Simulation summary

Task: estimate the PBE result for In4CN3 (space group Pm-3m) (on the lattice of Zr4CN3).
Answer: density of states within about 0.2 eV of the Fermi level 0.301 states/eV per atom

Q: What does r²SCAN+D4 give for trigonal Te (space group No. 154) (under uniaxial strain of +0.5% in the [1-100] direction)?
A: The volume is 34.7 Å³/atom.
Measurements on unstrained Te (P3121) find a volume of 34.00 Å³/atom (diffraction).